Calculations on Zn$_5$In$_2$Te$_8$ [I$\bar{4}$m2] with hybrid DFT (HSE06) yield a total magnetic moment per atom of 0.00 μ_B/atom.
With OFR2, we obtain for Co$_2$MnGe [Fm$\bar{3}$m] a heat of formation of -0.29 eV/atom. When Co2MnGe (Fm-3m) is measured, the formation enthalpy is -0.3275 eV/atom (powder, 298 K, high-temperature direct synthesis calorimetry).
With hybrid DFT (HSE06), we obtain for BiRuTe [P2$_1$/c] a calculated lowest direct bandgap of 1.03 eV.
Calculations on BiMgO$_3$ [R3] with HSE06, with r2SCAN's spin-orbit correction yield a calculated bandgap of the photodiode absorber of 1.98 eV.